{"formula": "BaSrCa2Au4Ag4", "sg": "C2/m, No. 12", "xc": "PET-OMat-S (machine-learned potential)", "cell volume per atom [Å³ per atom]": 25.8}
{"formula": "LaAuO", "sg": "P4/nmm, No. 129", "xc": "r2SCAN+D4", "E_form [eV/atom]": -2.42}
{"formula": "KRb2TlCl6", "sg": "R-3, No. 148", "xc": "DFT (r2SCAN)", "lowest zone-centre optic mode frequency (negative when imaginary) [cm⁻¹]": 39.41, "mean clamped-ion dielectric constant": 2.653, "static refractive index n(0) averaged over directions": 1.629, "birefringence n_∥ − n_⊥ relative to the optic axis": 0.018}
{"formula": "InGaTe2", "sg": "I4/mcm, No. 140", "case": "under uniaxial strain of -1.5% in the [100] direction, other dimensions fixed", "xc": "MACE-MPA-0 (machine-learned potential)", "lowest zone-centre optic mode frequency (negative when imaginary) [cm⁻¹]": -29.74}
{"formula": "ZrTi2Se6", "sg": "P-3m1, No. 164", "xc": "DFT-LDA", "lowest zone-centre optic mode frequency (negative when imaginary) [cm⁻¹]": 27.16}
{"formula": "β-V2O5", "sg": "P21/m", "case": "-2.4% biaxial strain in the (001) plane", "measured": "unstrained V2O5 (P21/m): highest zone-centre phonon = 1017 cm⁻¹ (powder, Raman spectroscopy)", "xc": "PET-OMAD-S+D3(BJ) (machine-learned potential)", "remark": "without LO-TO splitting", "top zone-centre optical mode [cm⁻¹]": 1083}
{"formula": "Mg2Al2S2Se3", "sg": "P-3m1, No. 164", "case": "uniaxial strain ε = -3% along [1-100]", "xc": "HSE06+D3", "cell volume per atom [Å³ per atom]": 21.6}
{"formula": "CuInSTe", "sg": "I2_12_12_1, No. 24", "xc": "DFT (r2SCAN)", "remark": "doubtful: the gap is so narrow that the bands may be inverted", "m_h* (harmonic average over directions) [m_e]": 0.128}
{"formula": "Co2Si", "sg": "Fm-3m, No. 225", "case": "biaxial ε_∥ = -2%, (001) plane", "xc": "WC", "magnetic moment [Bohr magnetons per atom]": 0.10}
{"formula": "WCo3Al2", "sg": "P4/mmm, No. 123", "case": "biaxially strained by +1.5% in the (001) plane, cell otherwise fixed", "xc": "EAM (force field)", "remark": "doubtful: it relaxed to a cell whose proportions differ from the given one's by over 8%; without LO-TO splitting", "top zone-centre optical mode [cm⁻¹]": 275}
{"formula": "AgCu5", "sg": "Cmmm", "xc": "EAM (force field)", "G_Hill [GPa]": 18.84, "Young's modulus E in the Hill approximation [GPa]": 53.44, "ν_VRH": 0.418, "polycrystalline longitudinal sound velocity [km s⁻¹]": 3.842, "v_t (polycrystal) [km s⁻¹]": 1.440, "Debye temperature derived from elastic moduli [K]": 207.1}
{"formula": "Nb8Cr", "sg": "I4/mmm, No. 139", "xc": "hybrid DFT (HSE06)", "cell volume per atom [Å³ per atom]": 17.1}